DFT results

| crystal | space group | functional | remark | formation enthalpy [eV atom⁻¹] | measured |
|---|---|---|---|---|---|
| In5PAs2Sb2 | Cm, #8 | DFT-PBEsol | - | -0.13 | - |
| InSc4N5 | I4/m | PET-MAD-S 1.6 (machine-learned potential) | - | -1.76 | - |
| TaHfC2 | P6_3mc, #186 | PET-MAD-S 1.6 (machine-learned potential) | doubtful: it relaxed to a cell whose proportions differ from the given one's by over 8% | -0.45 | - |
| FeMn2CSi | P4/mmm, #123 | PET-OMat-S (machine-learned potential) | - | -0.15 | - |
| Ruddlesden-Popper Sr2ZrO4 | I4/mmm, #139 | DFT-r2SCAN | doubtful: it includes the strain energy of another functional's geometry | -3.39 | - |
| NbSiC2 | P3m1, #156 | DFT-PBEsol | - | 0.09 | - |
| Sn2GeSi | P3m1, #156 | PET-MAD-S 1.6 (machine-learned potential) | - | 0.10 | - |
| Ru6Rh7Co | P3m1, #156 | MACE-MPA-0 (machine-learned potential) | - | 0.04 | - |
| Ag2PbSnSe4 | I-4, #82 | DFT-PBE | - | -0.28 | - |
| demicheleite-(Cl) (BiSCl) | Pnma | MACE-MPA-0+D3(BJ) (machine-learned potential) | doubtful: it relaxed to a cell whose proportions differ from the given one's by over 8% | -0.85 | formation enthalpy -208 kJ/mol (give or take 0.023, at 298 K, from decomposition pressures) |
| MgZn2O3 | P6_3mc, #186 | PBE+D3 | - | -1.88 | - |
| Cd2Bi | P6_3/mmc, #194 | PET-OMAD-S (machine-learned potential) | - | 0.10 | - |